Computed values

Calculations on rhombohedral Bi2IInSe4 (R3m, #160) with r2SCAN+rVV10 yield a formation energy per atom of -0.50 eV/atom. Calculations on trigonal O6SbSiY (P312, #149) with r2SCAN, of the electrons alone, at long wavelengths yield a refr. index of 1.880 and an optical birefringence of 0.079. Calculations on kyawthuite (bismuth antimonate) with r2SCAN yield a highest zone-centre vibrational wavenumber excluding the longitudinal-optical (LO) shift of 774 cm⁻¹, a frequency of the most intense Raman mode in the 120–400 cm⁻¹ range of 157 cm⁻¹, a Raman efficiency of the most intense line between 120 and 400 cm⁻¹ of 661.6 10⁻⁹ per cm and steradian, a total Raman scattering efficiency in the 120–400 cm⁻¹ range (excluding LO modes) of 1142.8 10⁻⁹ per cm and steradian and a peak area of the strongest Raman mode in the 120–400 cm⁻¹ region normalized to the area of the entire spectrum of 45 %. As measured, it has a highest zone-centre phonon of 783 cm⁻¹ (powder, Raman). Calculations on tetragonal Cl4HgZn (P-42c, #112) with HSE06+D3 yield a theoretical Eg^dir of 3.86 eV, a density ρ of 4.23 g/cm^3 and a formation energy ΔEcp relative to the most competing phases of 36 meV atom⁻¹. Calculations on cubic Li2Sb (F-43m, #216) with r2SCAN, for the best-conducting or the mean polarisation yield an energy ħω_pl of the lowest plasma resonance (highest-conductivity or mean polarisation) of 2.55 eV. With r2SCAN, we obtain for hexagonal BBeZr (P6_3/mmc, #194) a density ρ of 5.25 g/cm^3, a formation energy ΔEcp relative to the most competing phases of 20 meV atom⁻¹ and a density of states at the Fermi level of 0.37 per eV per atom. With r2SCAN, we obtain for LaMoN3 (R3c) a theoretical electronic band gap of 1.43 eV. Calculations on NaHoTi2O6 (P21/m) with r2SCAN yield an ε∞ of 5.66, a minimum optical phonon frequency at q = 0 of -107 cm⁻¹ and a max. Gamma-point phonon frequency (incl. LO/TO splitting) of 811 cm⁻¹.